First-principles data

Task: estimate the HSE06 result for SnAu2SbBi2 [No. 8] (remark: doubtful: it relaxed to a cell whose proportions differ from the given one's by over 8%).
Answer: N(E) within ~0.2 eV of EF 0.285 states/eV per atom

Task: estimate the AM05 result for Ag6Si [No. 123].
Answer: N(E) within ~0.2 eV of EF 0.309 states/eV per atom

Task: estimate the PET-OMat-S (machine-learned potential) result for Mo4V9 [No. 166].
Answer: V/N 14.3 Å^3/atom

Task: estimate the TASK result for Sn3Mg4 [No. 71].
Answer: N(E) within ~0.2 eV of EF 0.320 states/eV per atom

Task: estimate the PET-OMat-S (machine-learned potential) result for ZnCd3S4 [I-42m].
Answer: heat of formation -0.68 eV atom⁻¹

Q: What does rMS-RPBEl give for PbHf5Se8 [No. 12]?
A: The calculated Eg is 0.00 eV.

Task: estimate the optB86b-vdW result for CoFe7 [Fm-3m].
Answer: N(E) within ~0.2 eV of EF 1.352 states/eV per atom, spin polarization near the Fermi level -60.93 % and largest on-site spin moment 2.559 Bohr magnetons

Task: estimate the r2SCAN+rVV10 result for Sn3MgS2Se2 [No. 166] (remark: doubtful: it includes the strain energy of another functional's geometry).
Answer: heat of formation -0.71 eV atom⁻¹

Q: What does r2SCAN give for Hf2Ge [No. 140] (+1.6% (110) biaxial strain)?
A: The out-of-plane strain ε⊥ for the (110) orientation is -0.966 %.

Q: What does optPBE-vdW give for ScNa2AsSe2S2 [No. 10] (same cell size and shape as Na2ScSbSe2S2)?
A: The hole effective mass mh* harmonically averaged over directions is 0.427 m₀.

Task: estimate the HSE06 result for silicon [No. 166] (remark: doubtful: it relaxed to a cell whose proportions differ from the given one's by over 8%).
Answer: N(E) within ~0.2 eV of EF 0.379 states/eV per atom and avg. Fermi velocity vF 16.75 10⁵ m/s

Q: What does SevenNet-0 (machine-learned potential) give for W4TaTi [No. 216]?
A: The G_VRH is 53.61 GPa, the E_VRH is 149.2 GPa, the single-crystal elastic constant C11 is 279.0 GPa, the single-crystal elastic constant C12 is 204.4 GPa, the single-crystal elastic constant C44 is 68.37 GPa and the Poisson's ratio (Voigt–Reuss–Hill average) is 0.392.

Q: What does r2SCAN give for Ca4As2ClI [No. 160] (R3m configuration, 10% heteroatomic pairs)?
A: The N(E) within ~0.4 eV of EF is 0.509 states/eV per atom and the relative energy taking the R-3m atomic ordering with 40% unlike-species pairs as zero is 301.4 meV per atom.

Task: estimate the PET-OMat-S (machine-learned potential) result for InCoRuV [No. 99] (remark: without LO-TO splitting).
Answer: top zone-centre optical mode 284 1/cm

Q: What does GAM give for Zn3FeLu4 [No. 123]?
A: The calculated Eg is 0.00 eV.

Task: estimate the TM result for Ga6S2Se2Te5 [No. 12].
Answer: N(E) within ~0.4 eV of EF 0.179 states/eV per atom

Task: estimate the r2SCAN result for Co16FeMn [No. 12].
Answer: mean Mn-site bond distance (CN = 12) 2.547 Å

Q: What does DD-RSH-CAM give for alpha-tellurium dioxide (+3% (001) biaxial strain)?
A: The calculated Eg is 4.46 eV.
Measurements on TeO2 (P41212) find an optical gap of 3.69 eV (from a Tauc plot for an indirect gap, at room temperature, by diffuse reflectance, on a powder).

Task: estimate the MACE-MPA-0 (machine-learned potential) result for AuSbSe [No. 12] (under 4 GPa pressure).
Answer: V/N 24.6 Å^3/atom

Task: estimate the PET-MAD-S 1.6 (machine-learned potential) result for zinc telluride [No. 181] (-3.6% (11-20) biaxial strain).
Answer: E_strain 22.95 meV per atom and direction-averaged in-plane stress σip (positive for tension) -3.973 GPa

Q: What does HSE06 give for B20 manganese monogermanide (-2% (111) biaxial strain)?
A: The N(E) within ~0.2 eV of EF is 0.333 states/eV per atom, the spin polarization near the Fermi level is -19.98 % and the largest on-site spin moment is 3.032 Bohr magnetons.
In experiments on unstrained MnGe (B20 cubic, P213), the ordered moment is 1.83 μB (for Mn, 10 K, neutron powder diffraction).

Task: estimate the r2SCAN result for ruthenium (+1.6% (0001) biaxial strain).
Answer: out-of-plane strain ε⊥ for the (0001) orientation -0.930 %

Q: What does vdW-DF3-opt2 give for ZnPt2Si2 [No. 164] (under 8 GPa pressure)?
A: The V/N is 15.1 Å^3/atom.

Q: What does r2SCAN+rVV10 give for PtSnHfSe6 [No. 146]?
A: The hole effective mass mh* harmonically averaged over directions is 0.497 m₀.